First-principles data

| compound | space group | case | functional | volume per atom [Å³/atom] | experiment |
|---|---|---|---|---|---|
| Ca3SiO | #74 | -1% strain applied along the [100] axis | MACE-MPA-0+D3(BJ) (machine-learned potential) | 20.6 | unstrained Ca3SiO (Pnma): volume = 20.98 Å³/atom (diffraction) |